TiCdN2 in R-3m / HSEsol / calculated minimum direct band gap 2.201 eV
Pb8Cd2S5Te5 in Cm, +2% uniaxial strain along [100] / HSE06@PBE / calculated minimum direct band gap 1.372 eV
Ti3HfO8 in Cmmm / HSE06 / calculated minimum direct band gap 3.617 eV
wurtzite ZnSe in P63mc / PBE0@PBE / calculated minimum direct band gap 2.886 eV; vs expt.: band gap = 2.8 eV (wurtzite, 300 K, direct)
HfSnO4 in P-42_1m / HSE06@PBE / calculated minimum direct band gap 4.425 eV
magnesium zirconate in Cm, -3.6% biaxial strain in the (001) plane, other dimensions held / PBE / calculated minimum direct band gap 2.945 eV
Ge3N4 in P31c, +2% biaxial strain in the (0001) plane, other dimensions held / HSE06@PBE / calculated minimum direct band gap 3.185 eV
rubidium tellurite in C2/m / HSE06@PBE / calculated minimum direct band gap 4.988 eV
CdZnF4 in Cmmm, -3% uniaxial strain along [100], other dimensions held / HSE06@PBE / calculated minimum direct band gap 5.370 eV
alpha-calcium fluoride, +0.75% uniaxial strain along [110] / PBE0@PBE / calculated minimum direct band gap 10.47 eV; vs expt.: unstrained CaF2 (Fm-3m): smallest direct gap = 12.1 eV (far-UV reflectance)
calcium selenogallate in I-4 / PBE / calculated minimum direct band gap 2.221 eV
AlGaB2As4 in Pmm2 / HSE06@PBE / calculated minimum direct band gap 1.784 eV
water in P4_2nm, +3.6% uniaxial strain along [001] / GLLB-SC / calculated minimum direct band gap 9.793 eV; vs expt.: unstrained H2O (ice, P63/mmc): optical gap = 7.4 eV (ultraviolet absorption edge)
SnSi3 in P-4m2 / HSE06@PBE / calculated minimum direct band gap 1.004 eV
wurtzite CdS in P63mc, +6.75% shear strain between [11-20] and [0001] / r2SCAN / calculated minimum direct band gap 1.524 eV; vs expt.: unstrained CdS (P63mc): band gap = 2.4 eV (bulk)
Cr3WO12 in Pm / HSE06 / calculated minimum direct band gap 2.540 eV